Within DFT-r2SCAN, RhCdCl₆ (R3̄) is found to have a ΔHf of -0.84 eV/atom.
Within DFT-PBEsol, HfSrSb₂ (R3̄m) is found to have a N(E) within ~0.2 eV of EF of 0.227 states/eV per atom and an average vF of 6.193 10⁵ m/s.
CsCl-type YIn was studied in DFT-r2SCAN, where its bulk modulus B equals 62 GPa.
Within DFT-PBEsol, Al₃Ni₂Co₃Ti₂ (P4mm) (at 8 GPa) is found to have a N(E) within ~0.2 eV of EF of 0.754 states/eV per atom and a spin polarisation near the Fermi level of 3.08 %.
BiCsS₂ (R3m) was studied in DFT-r2SCAN, where its cell volume per atom equals 30.8 Å^3/atom.
Rh₄TiMg₃ (P4/mmm) (+3.6% uniaxial strain parallel to [001]) was studied in DFT-HSE06, where its N(E) within ~0.2 eV of EF equals 0.261 states/eV per atom.
Within DFT-r2SCAN, CdMgLi₂Sb₂ (P4̄m2) is found to have a lowest ω_opt(Γ) (< 0 if imaginary) of 63.34 cm^-1.
Within DFT-PBEsol, InLa₄SbSe₂ (P2/m) is found to have a ρ of 6.475 g cm⁻³, an average nearest-neighbour interatomic distance of 3.085 Å, a unit-cell parameter a of 7.672 Å, a cell parameter along the b axis of 4.353 Å, a c-axis lattice parameter of 7.707 Å and a β angle of the conventional unit cell of 108.8 deg.
TlRhFeZr (F4̄3m) was studied in MACE-MPA-0 (machine-learned potential), where its bulk modulus B equals 136 GPa.
BiNi₄Ag₄ (I4/mmm) was studied in PET-OMat-S (machine-learned potential), where its Hill shear modulus equals 30.71 GPa, its Hill Young's modulus EH equals 84.07 GPa, its c11 equals 150.2 GPa, its c12 equals 69.62 GPa, its c13 equals 92.31 GPa and its c33 equals 156.3 GPa.
Within DFT-HSE06, Hg₂Zn₃MgTe₆ (C2) (+1.6% (001) biaxial strain, out-of-plane dimension fixed) is found to have a computed smallest valence-to-conduction band gap at the same k-point of 1.315 eV, an E(ε) − E(0) of 4.366 meV/atom and a mean in-plane stress (negative in compression) of 1.404 GPa.
Within PET-OMat-S (machine-learned potential), Fe₂Pb₃O₄Cl₂ (I4/mmm) is found to have a c44 of 19.64 GPa, a Poisson's ratio (Voigt–Reuss–Hill average) of 0.269, a longitudinal acoustic velocity (polycrystalline average) of 3.449 km/s, a vt (polycrystal) of 1.938 km/s and a θD^el of 245.3 K.
Within DFT-r2SCAN, Ga₃Cu₁₂Ge (Fmm2) is found to have a cell volume per atom of 12.2 Å^3/atom.
cubic NbC (+1.6% (110) biaxial strain, out-of-plane dimension fixed) was studied in MACE-MPA-0 (machine-learned potential), where its E(ε) − E(0) equals 13.46 meV/atom and its mean in-plane stress (negative in compression) equals 11.30 GPa.
PdCo (Pmma) ((001)-plane biaxial strain: +3%) was studied in vdW-DF, where its N(E) within ~0.2 eV of EF equals 1.197 states/eV per atom, its average vF equals 2.491 10⁵ m/s, its spin polarisation near the Fermi level equals -79.05 % and its largest atomic spin magnetic moment equals 1.890 Bohr magnetons. In the lab, unstrained PdCo (alloy, Fm-3m) shows an ordered moment of 2 μB (for Co, neutron diffuse scattering).
Within vdW-DF2, CuAg₄Ba₂Ge₃ (P4̄m2) is found to have a cell volume per atom of 25.8 Å^3/atom.
Within DFT-HSE06, CdK₂Ge (Cmcm) (at 1 GPa) is found to have a computed smallest valence-to-conduction band gap at the same k-point of 0.706 eV.
Within rVV10, ordered WTe₁.₇₅S₀.₂₅ (Pm) ((001)-plane biaxial strain: -1.5%) is found to have a N(E) within ~0.4 eV of EF of 0.282 states/eV per atom, an E(ε) − E(0) of 5.791 meV/atom and a mean in-plane stress (negative in compression) of -2.538 GPa.
Within DFT-r2SCAN, Fe₅HfB₂ (Immm) is found to have a net magnetization of 1.35 μ_B/atom.
Within DFT-r2SCAN, RuYF6 (R-3m) is found to have a ρ of 5.419 g cm⁻³, an average nearest-neighbour interatomic distance of 2.031 Å, a unit-cell parameter a of 6.753 Å, a c-axis lattice parameter of 7.077 Å and an average nearest-neighbor distance at the 12-coordinate Y site of 2.547 Å.
Within PET-MAD-S 1.6 (machine-learned potential), ZnCd₂S₂Se (P3m1) (remark: without LO-TO splitting) is found to have a top zone-centre optical mode of 305 cm^-1.
Within DFT-PBEsol, AuMo₄ (Fmmm) is found to have a N(E) within ~0.2 eV of EF of 0.633 states/eV per atom.
Ca3Y3As2PS3 (Cm) was studied in PET-MAD-S 1.6 (machine-learned potential), where its ΔHf equals -2.08 eV/atom.
NiHfSr₂O₆ (P4/mmm) was studied in DFT (LDA), where its net magnetization equals 0.03 μ_B/atom.